Computed values

SrHfBi2Sb4 in P4/mmm, under 2 GPa pressure by DFT (PBEsol) → change in volume -3.009 %
Ti3Mo3Co7 in R3m, +1.5% biaxial (11-20) strain at constant perpendicular cell length by DFT (PBEsol) → density of states within about 0.4 eV of the Fermi level 1.260 states/eV per atom, mean in-plane stress, positive in tension 8.028 GPa
PbSi5Ge6 in Pmm2 by PET-OMAD-S (machine-learned potential) → shear modulus (Hill average) 36.74 GPa, Young's modulus (Hill average) 93.44 GPa, Poisson's ratio (Hill average) 0.272, longitudinal speed of sound in a polycrystal 4.944 km/s, transverse speed of sound in a polycrystal 2.768 km/s, elastic Debye temperature 324.4 K
B1 AgCl by DFT (PBE) → lattice constant a 5.617 Å, density 5.372 g/cm³, mean distance to the nearest neighbour 2.808 Å, shortest distance from Cl to its first shell of neighbours 2.808 Å, longest distance from Cl to its first shell of neighbours 2.808 Å [experiment: a = 5.55 Å, density = 5.56 g/cm³ (cerargyrite, given as specific gravity)]